[DFT (PBE)] aluminium iodide (P2_1/c, No. 14): formation energy per atom = -0.68 eV atom⁻¹; vs expt.: formation enthalpy = -313.8 kJ/mol (298 K)
[AM05] HfAu3 (Pmmn, No. 59): formation energy per atom = -0.52 eV atom⁻¹
[rVV10] TiAu2 (I4/mmm, No. 139): formation energy per atom = -0.41 eV atom⁻¹
[revPBE+D3] BaV6O11 (P6_3/mmc, No. 194): formation energy per atom = -2.31 eV atom⁻¹
[PBE0] pyrite-type nickel disulfide (Pa-3, No. 205): formation energy per atom = -0.63 eV atom⁻¹; vs expt.: formation enthalpy = -131.4 kJ/mol, or -0.454 eV/atom (298 K)
[revPBE] L12 TmPt3: formation energy per atom = -1.05 eV atom⁻¹; vs expt.: formation enthalpy = -364 kJ/mol (give or take 0.022, by direct synthesis calorimetry)
[rVV10] β-NaFeO2-type LGSe: formation energy per atom = -0.89 eV atom⁻¹
[HSEsol] infinite-layer LaNiO2: formation energy per atom = -2.53 eV atom⁻¹
[revPBE+D3] scheelite yttrium lithium fluoride: formation energy per atom = -3.73 eV atom⁻¹
[DFT (PBE)] paramelaconite (Cu4O3): formation energy per atom = -0.49 eV atom⁻¹
[rVV10] B2 LaMg (Pm-3m, No. 221): formation energy per atom = -0.12 eV atom⁻¹; vs expt.: formation enthalpy = -24.3 kJ/mol, or -0.126 eV/atom (298 K)
[r²SCAN+rVV10] potassium peroxide (Cmce, No. 64): formation energy per atom = -1.23 eV atom⁻¹; vs expt.: formation enthalpy = -494.1 kJ/mol (298.15 K)
[SCAN] TmIn3 (Pm-3m, No. 221): formation energy per atom = -0.52 eV atom⁻¹
[r²SCAN+D3] B2 NiAl (Pm-3m): formation energy per atom = -0.69 eV atom⁻¹; vs expt.: formation enthalpy = -117.6 kJ/mol (298 K)
[rev-vdW-DF2] InNbO4 (P2/c): formation energy per atom = -2.39 eV atom⁻¹
[r²SCAN+D4] Na3WO4Cl (P4/nmm, No. 129): formation energy per atom = -2.30 eV atom⁻¹
[r²SCANh] CuAu-I-type platinum manganese: formation energy per atom = -0.84 eV atom⁻¹
[r²SCAN+rVV10] α-boron suboxide: formation energy per atom = -0.76 eV atom⁻¹
[PBE0] YbTe (Fm-3m): formation energy per atom = -1.83 eV atom⁻¹
[revPBE] triclinic zinc molybdate: formation energy per atom = -1.74 eV atom⁻¹; vs expt.: formation enthalpy = -1139.7 kJ/mol
[DFT (PBEsol)] ytterbium hexaboride (Pm-3m, No. 221): formation energy per atom = -0.40 eV atom⁻¹
[DFT (LDA)] NiO (Fm-3m): formation energy per atom = -0.78 eV atom⁻¹; vs expt.: formation enthalpy = -239.7 kJ/mol (298.15 K)
[revTPSS] HoAu2 (I4/mmm, No. 139): formation energy per atom = -0.84 eV atom⁻¹
[MS2] sodium lutetium sulfide (R-3m, No. 166): formation energy per atom = -1.96 eV atom⁻¹
[revPBE+D3] Ho-211 (BaHo2CuO5): formation energy per atom = -2.71 eV atom⁻¹
[revTPSS] γ-InSe (R3m) (remark: it relaxed far from the starting structure): formation energy per atom = -0.49 eV atom⁻¹; vs expt.: formation enthalpy = -118 kJ/mol (rhombohedral, 298 K)
[r²SCAN+D3] monoclinic thallium gallium diselenide (remark: D3 may have made this false): formation energy per atom = -0.69 eV atom⁻¹
[DFT (PBE)] columbite nickel niobate: formation energy per atom = -2.22 eV atom⁻¹
[r²SCAN+D4] iridium triarsenide (Im-3, No. 204): formation energy per atom = -0.51 eV atom⁻¹
[RPA] Mn3B4 (Immm, No. 71), on the r2SCAN structure (remark: from α-Mn): formation energy per atom = -0.35 eV atom⁻¹; vs expt.: formation enthalpy = -236.4 kJ/mol (orthorhombic, 298 K)
[r²SCAN0] RbOs2O6 beta-pyrochlore: formation energy per atom = -1.21 eV atom⁻¹
[HSEsol] AgAsSe2 (R-3m, No. 166): formation energy per atom = -0.10 eV atom⁻¹; vs expt.: AgAsSe2 (phase not stated): formation enthalpy = -54.4 kJ/mol (298 K, EMF)